crystal	functional	remark	result	experimental value
magnetite (triiron tetraoxide)	revPBE	the same as without the splitting, since it is a metal in revPBE	highest Γ-point phonon frequency including LO-TO splitting 586 cm^-1	-
hcp holmium	B3LYP	-	cell volume per atom 32.4 A^3/atom	volume = 31.12 Å³/atom (diffraction)